Simulation summary

r2SCAN+SOC predicts that CuPt2Si2Sr(10-10) surface in P-3m1 (slab thickness = 7.2 Å) has a calculated band gap of 0.00 eV.
GGA-PBEsol gives CuPd2Sc(100) surface in I4/mmm (slab thickness = 8.0 Å) a work function of 4.07 eV.
r²SCAN gives Ag5HfMg4 in P4/mmm a volume of 18.3 Å³/atom.
HISS gives the point defect Ir_Zn⁰ in Ir7Zn in Fm-3m (cell size N_atoms = 32) (remark: doubtful) a density of states within about 0.4 eV of the Fermi level of 0.495 states/eV per atom.
mTASK predicts that HgSe2Zn in Pmn2_1 has a mean electron mass of 0.10 m_e.
GGA-PBEsol gives AuSiY(11-20) surface in P-6m2 (slab thickness = 10.7 Å) a surface energy of 1.62 J/m2.
r²SCAN predicts that Ag substituting for Cd (site 2 of 3) in Cd3Zn3SeTe5 in P1 (1 in 6) has a substitution energy of 1.38 eV.
As measured, bulk MgTe (F-43m) has a band gap of 3.67 eV (2 K). BLYP predicts that MgTe(010) surface in Pmmn (slab thickness = 21.0 Å) has a calculated smallest direct gap of 2.291 eV.
optB86b-vdW gives Sn2Te5(100) surface in C2/m (slab thickness = 17.5 Å) (remark: doubtful: it includes the strain energy of another functional's geometry) a surface energy of 0.21 J/m2.
PET-OMAD-S (machine-learned potential) predicts that the point defect In_Ga (site 1 of 3) in CuGa8Mg2 in Cmmm (1 of 24 replaced) has a substitution energy of 0.12 eV.
LDA gives the (100) surface of Sc5GeTe4 in I4/m (4.6 Å film) (remark: doubtful: it includes the strain energy of another functional's geometry) a surface energy of 0.95 J/m2.
HSE06 gives Al4Rh3(0001) surface in R-3m (slab thickness = 6.7 Å) (remark: doubtful: it includes the strain energy of another functional's geometry) a surface energy of 1.64 J/m2.
r²SCAN gives a (111) surface slab of Pt (thickness ≈ 9 Å, Ni substituted for the outermost Pt) a calculated band gap of 0.00 eV.
r²SCAN gives the point defect Te_i⁰ in Ag3Te in C2/m (supercell of 32 atoms, under tellurium-rich conditions) (remark: doubtful: it includes the strain energy of another functional's geometry) a defect formation energy of 2.93 eV.
HSE06 predicts that the point defect Va_Pd⁰ (next to 6 Ag and 6 Pd) in Ag4Pd5 in I4/mmm (cell size N_atoms = 27) has a density of states within about 0.4 eV of the Fermi level of 0.395 states/eV per atom.
MACE-MPA-0 (machine-learned potential) predicts that the point defect P_N (site 1 of 4) in Al2GaN3 in C2/m (1 of 18 replaced) has a substitution energy of 4.09 eV.
GGA-PBEsol predicts that Co4PdPt3 in Cm has a mean distance from Pt to its 13 nearest neighbours of 2.694 Å and a mean distance from Pd to its 13 nearest neighbours of 2.696 Å.
HSE06 gives the point defect Mo_i⁰ in MoSe4W in P-6m2 (cell size N_atoms = 24) a calculated gap between filled and empty levels of 0.000 eV.
r2SCAN+rVV10 gives Ru substituting for In in Bi2Te3-type In2Te3 in R-3m (1 in 14) a density of states within about 0.4 eV of the Fermi level of 0.309 states/eV per atom.
sX-LDA predicts that Br4CaTl2(001) surface in C2/m (slab thickness = 15.8 Å) has an ionization energy of 6.76 eV.
SG4 gives the (101) surface of TaV2Mn3 in P4/mmm (8.3 Å film) a calculated band gap of 0.00 eV.
optB88-vdW gives AsBaTl(11-20) surface in P3m1 (slab thickness = 6.9 Å) an electron affinity of 2.87 eV.
LAK predicts that Ga substituting for Pb in PbSi3 in P-4m2 (1 in 8) has a density of states within about 0.4 eV of the Fermi level of 0.190 states/eV per atom.
r2SCAN+D4 predicts that the point defect As_Ga⁰ (site 1 of 3) in As2Ga3In3Sb4 in P3m1 (cell size N_atoms = 36) has a calculated gap between filled and empty levels of 0.000 eV.
BEEF-vdW gives a (100) surface slab of MoV6 (film thickness ~9 Å, {332}-oriented with respect to the parent cubic axes, Ta in place of the outermost V) a density of states within about 0.2 eV of the Fermi level of 1.335 states/eV per atom.
GGA-PBEsol predicts that Ca3HfN6Zr2 in C2/m has a volume of 12.9 Å³/atom.
PET-OMAD-S (machine-learned potential) predicts that the point defect Br_S in CdSTe2Zn2 in Imm2 (1 of 5 replaced) has a substitution energy of 0.23 eV.
HSE06 gives As2Ba3O8 in R-3m a calculated widest gap near the Fermi level of 6.196 eV and a calculated gap between filled and empty levels of 6.196 eV.
vdW-DF3-opt1 predicts that Hf6N2O in P-31m has a density of states within about 0.4 eV of the Fermi level of 0.656 states/eV per atom.
GGA-PBEsol predicts that B2 IrSc(110) surface (slab thickness = 11.3 Å) has a surface energy of 2.02 J/m2.
GGA-PBEsol gives Se3Zr2 in R-3 a calculated band gap of 0.00 eV.
r2SCAN+D3(BJ) predicts that VIn7Se8 in P-6m2 (close pair) (remark: doubtful) has an interaction energy of the pair (negative for attraction) of 1.302 eV.